| crystal | symmetry | method | calculated band gap [eV] | lab value |
|---|---|---|---|---|
| γ-disilver tungstate | Fd-3m | HSEsol | 3.20 | band gap = 3.21 eV (powder, diffuse reflectance) |
| Tl2Hg3S4 | C2/c | PBE+D3 | 1.43 | optical gap = 2.05 eV (at an unstated temperature) |
| 1T-titanium disulphide | P-3m1 | r2SCAN+rVV10 | 0.13 | band gap = 0.3 eV (give or take 0.1, an indirect gap, at an unstated temperature, by angle-resolved photoemission, on a nearly stoichiometric sample) |
| Pb4V2O4(Se2O5)(SeO3)4 | Fdd2 | LAK | 2.60 | - |